Calculated properties

BaSnO3 in #74, uniaxial [001] strain of -1.6% by HSE06@PBE -> calculated minimum direct band gap 2.655 eV; vs measured: unstrained BaSnO3 (Pm-3m): smallest direct gap 3.5 eV (single crystal, onset of direct absorption, approximate, ellipsometry)
Na5InSe2S2 in #4 by HSE06@PBE -> calculated minimum direct band gap 2.648 eV
Ga3AlO6 in Cm, -0.5% biaxial strain in the (010) plane by PBEsol -> calculated minimum direct band gap 2.723 eV; vs measured: Al0.5Ga1.5O3 (alloy, monoclinic beta, C2/m): band gap 5.15 eV (film, XPS energy loss onset)
4H-SiC by GW (G0W0 from PBEsol) -> calculated minimum direct band gap 4.282 eV; vs measured: SiC (cubic, F-43m): smallest direct gap 6.0 eV (300 K)
Al3AsSb2 in Imm2, +2.4% biaxial strain in the (001) plane by HSE06@PBE -> calculated minimum direct band gap 1.674 eV
YAlN2 in P4/mmm by LAK -> calculated minimum direct band gap 0.922 eV
HfO2 in #137, +2% equibiaxial strain in (001) by HSE06@PBE -> calculated minimum direct band gap 6.288 eV; vs measured: unstrained HfO2 (monoclinic, P21/c): smallest direct gap 5.61 eV (powder, 300 K, diffuse reflectance)
Ta2O5 in #55 by r2SCAN0 -> calculated minimum direct band gap 5.448 eV; vs measured: Ta2O5 (Amm2): band gap 4.0 eV (powder, diffuse reflectance)